Simulation summary

C [Fd-3m], interstitial B, charge +1, no free-carrier scattering, 1e20 defects/cm³ by r²SCAN + T-matrix and Boltzmann transport (remark: this method missed its lab check on dopants that give free carriers) => lattice thermal conductivity at 300 K (with only the defect's force-constant change, as if it had no mass) 591 W/(m K)
gas-phase dissociative ionization e⁻ + B(OMe)2 → B(OMe) + OCH3⁺ (rearranged) + 2 e⁻ by CCSD(T)//ωB97X-D3(BJ) (remark: not checked against measurements) => thermochemical threshold energy at 0 K 10.70 eV
freestanding (101)-oriented HfO$_2$ thin film 8 cation layers thick, cut from the ferroelectric orthorhombic Pca2_1 phase, polar axis: c, adsorbates: none by r²SCAN+rVV10 (remark: the same calculation in HSE06 missed its lab check; it may have no barrier to the lower form; only metastable; the k-mesh can miss a band edge) => ionisation energy (from the bulk band edge, polarization's positive face) 5.47 eV, ionisation energy (from the bulk band edge, polarization's negative face) 8.10 eV
S at the Σ9 (221)[1-10] symmetric tilt grain boundary in fcc Ir, 1.13 solute atoms per nm² by RPBE (remark: the same calculation in r2SCAN missed its lab check) => segregation energy from its most stable site in bulk Ir (negative if bound) (most stable site) -1.37 eV
gaseous MoMe5, name: pentamethylmolybdenum by CCSD(T)//ωB97X-D3(BJ) (remark: not checked against measurements) => vertical ionization energy 7.11 eV, adiabatic ionization energy (the cation is rearranged) 6.70 eV, adiabatic electron affinity 1.19 eV, anion vertical detachment energy 2.31 eV
low-density non-crystalline InGaZnO$_4$ (mass density 5.24 g/cm³), O atom (neighbours Ga at 1.86 Å (which has 4 O), Ga at 1.86 Å (4 O), In at 2.17 Å (5 O)), quenched, defect-free, sample ID 3 by HSE06 ΔSCF on r²SCAN geometries (remark: not checked against measurements; a learned potential made the glass) => core-level O 1s binding-energy shift (relative to its element's mean in the defect-free film) 0.09 eV
TaRh$_2$ [Pnma], r²SCAN geometry, b < a < c setting by LAK => product ρλ of resistivity and mean free path (constant mean free path, along a) 34.8 ×10⁻¹⁶ Ω m², product ρλ of resistivity and mean free path (constant mean free path, along b) 26.0 ×10⁻¹⁶ Ω m², product ρλ of resistivity and mean free path (constant mean free path, along c) 18.0 ×10⁻¹⁶ Ω m², product ρλ of resistivity and mean free path (constant mean free path, from the conductivity's mean over directions) 24.5 ×10⁻¹⁶ Ω m²
electron-impact ion-pair formation from gas-phase CuBr$_2$ giving CuBr⁺ and Br⁻ by CCSD(T)//ωB97X-D3(BJ) (remark: not checked against measurements) => thermochemical threshold energy at 0 K 8.28 eV
hafnium zirconate [Pc], H-Al pair ($\mathrm{H_{i}}$–$\mathrm{Al_{Hf}}$), polar orthorhombic phase, Hf and Zr in alternate (001) planes, charge -2, C1 symmetry, local vibrational mode: the 2nd highest of 3 by RPBE at r²SCAN's lattice => harmonic wavenumber (96-site cell, one k-point) 1163 cm-1
densified a-SiO$_2$, one HCl molecule, energetically preferred site in one glass model, centered 3.01 Å from the nearest atom of the unperturbed network, closest approach H–O at 2.04 Å, guest at rest by r²SCAN+rVV10 (remark: the glass is a bond-switching model; for the intact gas, which may also react with the glass) => Bader charge of the molecule 0.01 e, bond length in the molecule 1.290 Å, largest displacement of an atom of the glass 0.11 Å, strain energy of the glass 0.05 eV
the gas-phase dissociative ionization e⁻ + Mo(C4H6)(CO)4 → Mo(C4H6)(CO)3 + CO⁺ + 2 e⁻, ligand: butadiene by r²SCAN-D4//ωB97X-D3(BJ) (remark: not checked against measurements) => thermochemical threshold energy at 0 K 15.26 eV
rutile phase of TiO$_2$, (101) film clamped to the lattice of SnO2, space group Pc, the ideal rutile cell's axes by GGA-PBEsol (remark: the same calculation in r2SCAN+rVV10 missed its lab check; the cell is polar, so this may be a frozen ferroelectric's response; r2SCAN+rVV10 missed a lab check of how strain shifts anatase's soft mode; undoped rutile TiO2 comes out much too soft) => soft-mode frequency along a 127 cm-1, soft-mode frequency along b 239 cm-1, soft-mode frequency along c 127 cm-1, soft-mode share of the ionic permittivity along a 0.73, soft-mode share of the ionic permittivity along b 0.84, soft-mode share of the ionic permittivity along c 0.84
La$_3$GaBr$_3$ [Pm$\bar{3}$m] by r²SCAN (remark: without dispersion, so weakly bound layers or chains may lie too far apart) => lattice constant a 6.141 Å [experiment: a = 6.075 Å (diffraction)]
one Al dopant at a first-layer Cu lattice site of the Cu(100) slab by RPBE on rescaled rev-vdW-DF2 geometries (remark: the same calculation in rev-vdW-DF2 missed its lab check on pure metals) => substitution energy (Al taken from solid Al, Cu returned to solid Cu) -0.57 eV, segregation energy (from the like site 5.4 Å deep, negative if this site is favored) 0.12 eV
TiN [Fm-3m], Ti migration by the vacancy mechanism, self-diffusion, rich limits set by the pure elements or spontaneous vacancies, ignoring other compounds by PBEsol on r²SCAN geometries (remark: the same calculation in r2SCAN missed its lab check; diffusion in real samples may be far faster) => activation energy of diffusion with equilibrium vacancies (Ti-rich) 6.54 eV, activation energy of diffusion with equilibrium vacancies (N-rich) 4.00 eV
elementary step CH$_3$CHCH* + * → CH$_3$CCH* + H* on NiSi$_2$(111) with Si termination by RPBE//rev-vdW-DF2 (remark: not checked against measurements) => reaction energy (each species adsorbed separately) 0.79 eV
Ru monomer at a triangular-microfacet B step of Ru(0001) with every third edge atom replaced by Sn by GGA-PBEsol (remark: the same calculation in r2SCAN+rVV10 missed its lab check on barriers; functionals disagree on its spin; the added element's arrangement is assumed) => hopping barrier on the upper terrace 0.914 eV, hopping barrier along the step's foot 1.179 eV, barrier for descending the step by a hop, from its upper edge 0.875 eV, Ehrlich-Schwoebel barrier by a hop (descent saddle less terrace saddle) 0.395 eV, barrier for descending the step by exchange, from its upper edge 0.281 eV, Ehrlich-Schwoebel barrier by exchange (descent saddle less terrace saddle) -0.198 eV
electron-induced loss of a singly charged fluorine cation from gas-phase TaF$_5$(NH$_3$) leaving neutral TaF$_4$(NH$_3$) and 2 free electrons by PBE0-D3(BJ)//ωB97X-D3(BJ) (remark: not checked against measurements) => thermochemical threshold energy at 0 K 23.62 eV
bare RuAl(110), O atom (bonded to Ru, and to Al and 2 Ru of the surface; one of 4 alike) of intact adsorbed RuO4, coverage 1.00 per nm² by PBEsol ΔSCF on r²SCAN+rVV10 geometries (remark: not checked against measurements; partly dissociated, with a bond stretched by over 18%; at best metastable, as a reacted form is lower) => core-level O 1s binding-energy shift (relative to O bonded to Ru in gaseous RuO4, after adding the adsorbate-free surface's work function) -4.16 eV
moly disilicide [I4/mmm], S substituting for Si at the (110) stacking fault, one half-crystal displaced by 1/4[1$\bar{1}$1] relative to the other by RPBE on r²SCAN geometries (remark: not checked against measurements) => segregation energy (on the site nearest the fault plane, negative if bound) 0.414 eV, segregation energy (on the lowest site near the fault, negative if bound) 0.045 eV
scission of surface-bound CHCHCCCHO into surface-bound CCCHO and C$_2$H$_2$ on Mo(321) by r²SCAN+rVV10//rev-vdW-DF2 (remark: the same calculation in rev-vdW-DF2 missed its lab check) => activation barrier from the adsorbed reactant 0.53 eV
(0001)-oriented α-Al$_2$O$_3$ with a hydroxylated surface (15.3 bridging OH sites/nm²), band of the twist of SiH2 bonded to Cl and O (mixed with the bend of OH bonded to two Al; one mode per cell) at the reacting site after the step O-H* + SiH2Cl2 → O-SiH2Cl* + HCl, cell area 1.4 nm² by GGA-PBEsol (remark: such values missed their lab check in r2SCAN+rVV10; the product may have lower forms) => harmonic wavenumber 789 cm-1
gaseous SiMe2(nBu), name: butyldimethylsilicon by ωB97M-V without VV10//ωB97X-D3(BJ) (remark: not checked against measurements) => mean static electronic polarizability 16.3 Å³
a-InGaZnO (In:Ga:Zn = 5:1:3), O atom (bonded to 3 In and 1 Zn; 3.84 Å from the defect) at interstitial H (charge -1; as a hydroxyl; nearest metals Zn at 2.6 Å, In at 2.8 Å, In at 2.9 Å, In at 3.1 Å and In at 3.1 Å) by HSE06 on r²SCAN geometries (remark: such values missed their lab check; a learned potential made the glass; metals trap two of the electrons, and in HSE06 such forms are almost never as stable as charge +1; includes a lasting rearrangement of the glass) => quadrupole coupling C_Q of ¹⁷O 3.30 MHz
surface step TaH* + H* → Ta* + H$_2$* over Si-terminated TaSi$_2$(10$\bar{1}$2) by rev-vdW-DF2 (remark: this method missed its lab check; the surface itself rearranges) => activation barrier from the separately adsorbed reactants 1.15 eV
SrAuIn [Pnma], r2SCAN structure, axes b < a < c by r²SCAN + spin-orbit coupling => mean Fermi velocity 5.31 ×10⁵ m/s
decomposition of SiF$_2$I* into SiF$_2$* and I* over Si/Ti-terminated TiSi$_2$(131) in the C54 phase (lattice constants ordered a < b < c) by optB88-vdW//rev-vdW-DF2 (remark: the same calculation in rev-vdW-DF2 missed its lab check) => activation barrier from the adsorbed reactant 0.02 eV
electron-induced loss of a singly charged bromine cation from gas-phase SnCl$_2$Br$_2$ leaving neutral SnCl$_2$Br and 2 free electrons by B2GP-PLYP-D3(BJ)//ωB97X-D3(BJ) (remark: not checked against measurements) => thermochemical threshold energy at 0 K 14.65 eV
a-InGaZnO (In:Ga:Zn = 1:3:2), Ga atom (bonded to 4 O; 3.96 Å from the defect) at an O vacancy holding one H (charge -1; as H on metal; the missing O was bonded to 1 In, 1 Ga and 2 Zn; nearest metals Ga at 1.5 Å, Zn at 1.9 Å, Zn at 2.6 Å, In at 2.7 Å and Ga at 3.6 Å) by r²SCAN (remark: not checked against measurements; a learned potential made the glass; it may ionize in a larger cell; metals trap two of the electrons, and in HSE06 such forms are almost never as stable as charge +1; without the cell's charged background, about 0.2 eV higher per unit of positive charge; with the core hole its sign may differ) => initial-state Ga 1s binding-energy shift (relative to its element's mean in the defect-free film) -0.09 eV, initial-state Ga 1s binding-energy shift (relative to the same atom without the defect) 0.00 eV
Li$_2$AuIn [F$\bar{4}$3m], relaxed using the r2SCAN functional by GGA-PBEsol => mean Fermi velocity 10.9 ×10⁵ m/s
isolated neutral Cs–Re diatomic system, zero of energy at infinitely separated atoms, lowest electronic state obtained by scalar-relativistic r²SCAN (remark: not checked against measurements) => interaction energy (0.4 Å apart) 8702.1 eV, interaction energy (0.45 Å apart) 6031.3 eV, interaction energy (0.5 Å apart) 4331.1 eV, interaction energy (0.6 Å apart) 2398.3 eV, interaction energy (0.7 Å apart) 1382.8 eV, interaction energy (0.8 Å apart) 822.0 eV
gaseous GaFBr, name: bromofluorogallium by binary-encounter-Bethe (BEB) theory on Hartree-Fock orbitals with an ωB97M-V threshold (remark: not checked against measurements) => electron-impact ionization rate coefficient (Maxwellian electrons, kT = 2 eV) 1.9e-16 m³/s, electron-impact ionization rate coefficient (Maxwellian electrons, kT = 3 eV) 1.6e-15 m³/s, electron-impact ionization rate coefficient (Maxwellian electrons, kT = 5 eV) 1e-14 m³/s, electron-impact ionization rate coefficient (Maxwellian electrons, kT = 10 eV) 5.3e-14 m³/s